DFT results

r²SCAN run on AcNiSi3 [I4mm] finished: silicon 3p occupation number per atom = 2.7, silicon 3p band centre (filled states only, Fermi level at zero) = -3.92 eV
r²SCAN run on intermetallic LaY2Co4Ga2 [C2/m] finished: elastic constant C44 = 52.2 GPa, elastic constant C55 = 22.6 GPa, elastic constant C66 = 31.2 GPa, elastic constant C15 = -3.4 GPa, elastic constant C25 = 13.2 GPa, elastic constant C35 = 19.1 GPa
r²SCAN run on intermetallic Ba2Ir2In3 [C2/m] finished: CIE 1976 lightness = 73, a* value = 3, b* (CIELAB color) = -2, CIELAB chroma = 4
r²SCAN+rVV10 run on C18H14FNO3S [P-1] finished: principal EFG component Vzz at the N site = -10.1 ×10²¹ V/m², electric field gradient asymmetry η at the nitrogen nucleus = 0.34, N quadrupolar coupling magnitude = 4.99 MHz, highest N NQR frequency = 4.17 MHz, principal EFG component Vzz at the S site = 3.50 ×10²¹ V/m², electric field gradient asymmetry η at the sulfur nucleus = 0.42
r²SCAN+rVV10 run on Rb3Np2S7 (rubidium neptunium sulfide) [Cmmm] finished: Fermi-level DOS projected onto Np 6d orbitals (per eV per Np atom) = 0.025, Fermi-level DOS projected onto Np 5f orbitals (per eV per Np atom) = 0.58, Fermi-level DOS projected onto S 3p orbitals (per eV per S atom) = 0.080
r²SCAN+U shifted to the HSE06 gap run on Ta2MoO6 [P42/mnm] finished: index of refraction at 589 nm for light polarized perpendicular to the c-axis = 2.54, refractive index for 589 nm light polarised parallel to the c-axis = 3.65
r²SCAN+rVV10 run on SnI4 [P-43m] finished: minimum Sn–I interatomic distance = 2.69 Å
r²SCAN + SOC run on MgHfO3 (magnesium hafnium oxide) [R-3] finished: r2SCAN band gap with spin-orbit coupling = 5.61 eV
r²SCAN+rVV10 run on Bi-IV [Cmce] finished: free-carrier plasma energy without interband screening = 6.03 eV, minimum unscreened plasma energy over polarizations = 5.72 eV, LSPR quality factor −ε′/ε″ (λ = 633 nm) = 0.79, solar absorptance of an opaque sample = 23 %, T_vis of a 10 nm film = 13 %, mean interband ε″ (800–2500 nm) = 75
r²SCAN run on intermetallic HfAg3Zn12 [P4/mmm] finished: CIE 1976 lightness = 87, a* value = -1, b* (CIELAB color) = -1, CIELAB chroma = 1
r²SCAN run on intermetallic NiPt [P4/nmm] finished: volume magnetization μ0M = 0.46 T, spin polarization P at the Fermi energy = -53 % [experimental value: Ni0.5Pt0.5 (alloy, Fm-3m): saturation moment per atom = 0.22 μB (average moment per atom)]
r²SCAN+U+rVV10 run on Br6Cl2In2Mn [C2/m] finished: Curie-Weiss temperature θCW = -2.3 K
r²SCAN run on intermetallic ScMgAu2 [P4/mmm] finished: elastic constant C11 = 125 GPa, elastic constant C12 = 77.8 GPa, elastic constant C13 = 83.6 GPa, elastic constant C33 = 127 GPa, elastic constant C44 = 49.3 GPa, elastic constant C66 = 58.4 GPa
r²SCAN+rVV10 run on Al(HPO4)(H2PO4)·4H2O [P2_1] finished: volume = 8.2 Å³/atom
r²SCAN run on Ca4Ni4Si3 (calcium nickel silicide) [Cmcm] finished: ρλ along the worst axis = 187 ×10⁻¹⁶ Ω m²
r²SCAN run on intermetallic MnNi5 [Amm2] finished: on-site magnetic moment m_Mn = 3.51 μB